Simulation summary

| crystal | symmetry | system | expt. | theory | remark | result |
|---|---|---|---|---|---|---|
| rhombohedral Tl2CaTe2 | R-3m | - | - | r2SCAN+rVV10 | - | bulk modulus K 27 GPa |
| trigonal InMoN2 | P3m1 | - | - | r2SCAN | - | total magnetic moment per atom 0.00 μB/atom |
| cubic Mn3InO6 | Ia-3 | - | - | Meep, on r2SCAN with the gap of HSE06 | - | wire grid polariser extinction ratio (ER) at 193 nm 38.2 dB; TM transmittance of the wire grid at 193 nm 26 % |
| hexagonal ZrBeB | P63/mmc | (0001) face | - | r2SCAN | - | surface energy per unit area 2.70 J/m^2 |
| trigonal ordered Mg0.2Zn0.8O | P3m1 | - | - | perturbation theory (r2SCAN) | - | electronic dielectric constant supplied to AMSET 4.0 |
| triclinic Ga2SiO5 | P-1 | temperature: 600 | - | r2SCAN | - | phonon thermal conductivity κph in the direction where it is highest, from the Boltzmann equation with r2SCAN at 600 K 4.84 W/mK; mean κ_lat at 600 K with no phonon–isotope scattering (r2SCAN phonon BTE) 4.19 W/mK; four-phonon scattering rate of heat-carrying phonons normalized to their total rate at 600 K (Boltzmann equation, r2SCAN functional) 8.8 %; thermal-conductivity-weighted median phonon mean free path at 600 K from r2SCAN BTE calculations 33.3 nm; lattice thermal conductivity κa at 600 K from r2SCAN BTE calculations 4.48 W/mK; component of the lattice thermal conductivity tensor along b at 600 K (DFT-r2SCAN, BTE) 3.88 W/mK |
| orthorhombic CdV2O6 | Cmce | - | - | r2SCAN+D4 | - | shear modulus G 30.1 GPa; Young modulus 72.1 GPa |
| beta-NaGaO2 | - | temperature: 300 | - | HSE06 | - | κL,c (300 K, BTE, HSE06) 10.16 W/mK |
| rhombohedral MgTi2O4 | R3m | - | - | r2SCAN | - | site magnetic moment (max.) 0.63 μ_B; μ0M 0.00 T; magnitude of the spin polarization at the Fermi level 0.00 %; lowest energy among non-FM spin configurations, referenced to FM -11 meV per magnetic atom |
| monoclinic PrNdW2N6 | P21/m | (011) face | - | r2SCAN | 4f levels left out | valence band maximum below the vacuum level 5.62 eV |
| trigonal GeSbTe | P3m1 | (11-20) face | - | r2SCAN | - | surface energy per unit area 0.47 J/m^2 |
| tetragonal CaMoO4 | I41/amd | - | CaMoO4 (I41/a): band gap 3.87 eV (powder, optical band gap) | HSE06 | - | computed VBM–CBM gap 5.43 eV |
| Si11As4 | F-43m | carriers: both | - | PBEsol, with HSE06's band energies | - | μp along the axis of maximum hole mobility, from full matrix elements 120 cm²/(V s); μ(m*_DOS/m0)^(3/2) for holes 410 cm²/(V s); momentum relaxation time τm for holes 36 fs; abs(S) at nh = 10¹⁸ cm⁻³ (same model) 550 uV/K; ρ_acoustic/ρ_total for holes, to the nearest 5% 20 %; HSE06 valence-band density-of-states mass 2.31 m0 |
| tetragonal MgNiO2 | P4/mmm | - | - | r2SCAN+U | - | D_calc 5.20 g/cm^3; energy above the lowest-energy combination of other phases -5 meV/atom |
| rhombohedral Ti4Rh3 | R-3 | - | - | r2SCAN | - | shear modulus G 36 GPa; Young modulus 102 GPa |
| orthorhombic SbOF | P212121 | - | - | r2SCAN+D4 | - | total magnetic moment per atom 0.00 μB/atom |
| tetragonal Sn2GeO6 | P42/mnm | - | - | r2SCAN | - | total magnetic moment per atom 0.00 μB/atom |
| Ba3Al6Ge2O16 | P1 | - | - | r2SCAN | - | total magnetic moment per atom 0.00 μB/atom |
| PaOs2 | P63/mmc | - | - | r2SCAN | - | heat of formation -0.30 eV per atom |
| monoclinic Si17C18 | Cm | - | - | DD-RSH-CAM | - | computed VBM–CBM gap 2.97 eV |
| Ca2FeMo3O12 | C2/c | - | - | r2SCAN+U | - | average volume per atom 12.3 A^3/atom |
| CaGeN2 | Pca21 | gap: HSE06, wavelength: 193, period: 100, width: 30, height: 150 | - | an index that was given by hand | with an index that was given by hand | wire-grid polarizer extinction ratio at 193 nm 49.2 dB; wire-grid polarizer transmittance at 193 nm 28 %; film RI at 193 nm 2.24; film k at 193 nm 1.14 |
| orthorhombic BiInO3 | Pnma | (101) face | - | r2SCAN | - | surface energy per unit area 0.83 J/m^2 |
| Li3Ti3VPt4In4 | R3m | - | - | r2SCAN+rVV10 | - | heat of formation -0.66 eV per atom |
| orthorhombic TiGeO4 | Cmmm | - | - | r2SCAN+rVV10 | - | bulk modulus K 247 GPa |
| rhombohedral La3Cu3BiAs3 | R3c | - | - | r2SCAN | - | shear modulus G 43 GPa; Young modulus 108 GPa |
| rhombohedral Ti4Ag9C3 | R-3m | - | - | phonons alone in PBEsol, at 300 K | - | electron mean free path λ (300 K) 20.3 nm |
| tetragonal SrNd2B15H2 | I4/mmm | - | - | r2SCAN | - | minimum ħω_p over polarizations 1.89 eV; ratio of the second-largest to the largest principal plasma energy 1; planar-surface αs 53 %; daylight transmittance at a film thickness of 10 nm 79 %; negative of the ratio of the real to the imaginary part of the permittivity at 633 nm 0.00; reflectance (633 nm) 9 % |
| hexagonal HfSnC6 | P63mc | - | - | r2SCAN | - | heat of formation 0.81 eV per atom |
| rhombohedral BiSbSe3 | R3m | - | - | r2SCAN+rVV10 | - | heat of formation -0.35 eV per atom |
| orthorhombic Sc2MoGeC | Cmcm | - | - | r2SCAN | - | total magnetic moment per atom 0.00 μB/atom |
| orthorhombic MoSi2 | Cccm | (001) face | - | r2SCAN | - | surface energy per unit area 2.20 J/m^2 |